Calculated properties

Formula; Space group; Functional; Remark; Result; experiment
Ga3BN4; Cm; HSE; -; "calculated smallest valence-to-conduction band separation at the same k-point 3.67 eV; calculated electronic band gap E_g with SOC included 3.67 eV; theoretical density 5.79 g/cm3; formation energy ΔE_cp relative to the most competing phases 281 meV/atom"; -
Cs2WSe4; Pnma; HSE; -; calculated smallest valence-to-conduction band separation at the same k-point 2.26 eV; -
ZnGaAlTe4; I-4; HSE; -; calculated smallest valence-to-conduction band separation at the same k-point 2.00 eV; -
MnInTeO6; Pc; r2SCAN+U; -; calculated smallest valence-to-conduction band separation at the same k-point 1.33 eV; -
monoclinic Ga₂Ge₂O₇; P2₁/c; HSE; -; calculated smallest valence-to-conduction band separation at the same k-point 4.48 eV; -
BaRh2Si9; C2/c; r²SCAN; -; calculated smallest valence-to-conduction band separation at the same k-point 0.30 eV; -
monoclinic CaGa₄O₇; C2/c; HSE; -; "calculated smallest valence-to-conduction band separation at the same k-point 4.45 eV; theoretical density 4.38 g/cm3; formation energy ΔE_cp relative to the most competing phases -21 meV/atom"; -
monoclinic Ba₂TeO₅; C2/c; HSE; -; calculated smallest valence-to-conduction band separation at the same k-point 4.42 eV; -
orthorhombic MgHg₂S₃; Imm2; HSE; -; calculated smallest valence-to-conduction band separation at the same k-point 1.54 eV; -
monoclinic ZnSb₂F₈; C2/m; HSE; -; "calculated smallest valence-to-conduction band separation at the same k-point 5.87 eV; calculated electronic band gap E_g with SOC included 5.65 eV"; -
monoclinic Ag₂HgGeTe₃Se; Cm; HSE; -; "calculated smallest valence-to-conduction band separation at the same k-point 0.34 eV; theoretical density 6.39 g/cm3; formation energy ΔE_cp relative to the most competing phases 16 meV/atom"; -
monoclinic CsZnBr₃; C2/m; r2SCAN+rVV10; -; calculated smallest valence-to-conduction band separation at the same k-point 4.24 eV; -
monoclinic As₂Se₂S; C2/m; HSE; -; calculated smallest valence-to-conduction band separation at the same k-point 1.28 eV; -
monoclinic Tm₂Te₄O₁₁; C2/c; r2SCANh; 4f levels left out; "calculated smallest valence-to-conduction band separation at the same k-point 4.68 eV; calculated electronic band gap E_g with SOC included 4.55 eV"; -
trigonal ZnIn₂Se₄ (zinc indium selenide); P3̄m1; HSE06+D3; -; "calculated smallest valence-to-conduction band separation at the same k-point 0.94 eV; theoretical density 5.73 g/cm3; formation energy ΔE_cp relative to the most competing phases 69 meV/atom"; "ZnIn2Se4 (alloy, I-42m): smallest direct gap 1.82 eV; ZnIn2Se4 (tetragonal): density 5.36 g/cm³ (experimental density)"
K3Se5; P1; HSE; -; "calculated smallest valence-to-conduction band separation at the same k-point 1.70 eV; calculated electronic band gap E_g with SOC included 1.61 eV"; -
Al2CS; P-3m1; HSE; -; calculated smallest valence-to-conduction band separation at the same k-point 4.04 eV; -
Cu2CdSiS4; Pmn21; r2SCANh; -; "calculated smallest valence-to-conduction band separation at the same k-point 2.18 eV; calculated electronic band gap E_g with SOC included 2.17 eV; theoretical density 4.29 g/cm3; formation energy ΔE_cp relative to the most competing phases -29 meV/atom"; band gap 2.45 eV (orthorhombic), density 4.27 g/cm³ (orthorhombic, X-ray density)
orthorhombic Ag₂HgSiSeS₃; Pmn2₁; HSE; -; "calculated smallest valence-to-conduction band separation at the same k-point 1.42 eV; theoretical density 5.49 g/cm3; formation energy ΔE_cp relative to the most competing phases 18 meV/atom"; -
orthorhombic LiBr·H₂O; Cmcm; HSE; -; calculated smallest valence-to-conduction band separation at the same k-point 5.74 eV; -
orthorhombic KCuZrSe₃; Cmcm; HSE; -; calculated smallest valence-to-conduction band separation at the same k-point 1.01 eV; band gap 0.9 eV (powder, diffuse reflectance)
tetragonal BaAu₂S₂; I4₁/amd; HSE; -; "calculated smallest valence-to-conduction band separation at the same k-point 2.59 eV; theoretical density 7.20 g/cm3; formation energy ΔE_cp relative to the most competing phases -56 meV/atom"; band gap 2.49 eV
alpha-Bi₅O₇I; -; HSE; -; calculated smallest valence-to-conduction band separation at the same k-point 3.83 eV; -
cubic CaCu₃Sn₄O₁₂; Im3̄; r2SCAN+U; -; calculated smallest valence-to-conduction band separation at the same k-point 2.21 eV; -
tetragonal AgZn₂BO₄; I4̄2m; HSE; -; "calculated smallest valence-to-conduction band separation at the same k-point 3.10 eV; calculated electronic band gap E_g with SOC included 2.08 eV"; -
monoclinic La₂Zr₂O₇ (lanthanum zirconate); C2/m; HSE; -; calculated smallest valence-to-conduction band separation at the same k-point 5.74 eV; -
tetragonal Ga₄SnSb₂S; I4̄2m; HSE; -; calculated smallest valence-to-conduction band separation at the same k-point 0.75 eV; -
Ga4SnO8; C2/m; HSE; -; calculated smallest valence-to-conduction band separation at the same k-point 4.09 eV; -
tetragonal CaCu₂O₄; I4₁/a; r²SCAN; -; calculated smallest valence-to-conduction band separation at the same k-point 1.02 eV; -
trigonal BaMg₂O₃; P3̄m1; HSE; -; "calculated smallest valence-to-conduction band separation at the same k-point 3.13 eV; calculated electronic band gap E_g with SOC included 2.79 eV"; -
monoclinic LaAuO₃; C2/m; HSE; -; "calculated smallest valence-to-conduction band separation at the same k-point 3.65 eV; theoretical density 8.35 g/cm3; formation energy ΔE_cp relative to the most competing phases 30 meV/atom"; -
tetragonal Li₃CuO₃; P4₂/mnm; r2SCAN+U; -; calculated smallest valence-to-conduction band separation at the same k-point 1.75 eV; -